DFT results

Crystal & Symmetry & System & Theory & Result & experimental value \\
\hline
W$_{2}$Mo$_{2}$S$_{7}$Se & Pm, no. 6 & -2% [010] uniaxial strain & PET-OMAD-S+D3(BJ) (machine-learned potential) & total energy per atom referenced to zero strain 5.035 meV per atom; applied uniaxial stress (σ > 0 for tension) -4.826 GPa & - \\
β-manganese dioxide & - & -2.4% equibiaxial strain in (001) & PBEsol & theoretical band gap E$_{g}$ 0.00 eV & unstrained MnO2 (P42/mnm): band gap = 0.26 eV (powder) \\